First-principles data

Formula, Symmetry, Case, experimental value, Method, Remark, Result
HMnCl3, P-1, "neutral vacant Mn site (VMn), 30 atoms/cell", -, DFT (LDA), not the ground state, calculated max. energy gap near EF 0.353 eV; calculated electronic gap between occupied and empty levels 0.000 eV
ordered InSe0.5S0.5, Imm2, -, -, HSE06+D3(BJ), -, calculated max. energy gap near EF 1.442 eV; calculated electronic gap between occupied and empty levels 1.442 eV
cubic Gd2O3, -, "Mo-for-Gd substitution (MoGd) (site 2 of 2), 1-in-16 replacement", undoped Gd2O3 (Ia-3): band gap = 5.4 eV (at an unstated temperature), DFT-HSE06, doubtful, calculated max. energy gap near EF 2.457 eV
Ba3W2O9, R-3c, "Zn-for-W substitution (ZnW), 1-in-4 replacement", -, PBEsol+SOC, -, calculated max. energy gap near EF 2.769 eV; calculated electronic gap between occupied and empty levels 0.000 eV
HfTiSnS6, R3, "Bi-for-Hf substitution (BiHf), 1-in-4 replacement", -, HSE06+D3(BJ), -, calculated max. energy gap near EF 0.822 eV; calculated electronic gap between occupied and empty levels 0.000 eV
GaBP2, P3m1, -, -, PBE0, -, calculated max. energy gap near EF 1.674 eV; calculated electronic gap between occupied and empty levels 1.674 eV
cristobalite SiO2, P4_12_12, "neutral vacant O site (VO), 24 atoms/cell", undoped SiO2 (phase not stated): band gap = 9.0 eV (300 K), DFT-HSE06, -, calculated max. energy gap near EF 7.117 eV; calculated electronic gap between occupied and empty levels 7.117 eV
ZnAl4GeN6, Cm, "neutral vacant N site (VN) (site 3 of 4), 36 atoms/cell", -, HISS, -, calculated max. energy gap near EF 2.170 eV; calculated electronic gap between occupied and empty levels 1.450 eV; total magnetic moment per cell 1 μ_B; largest atomic spin magnetic moment 0.100 μ_B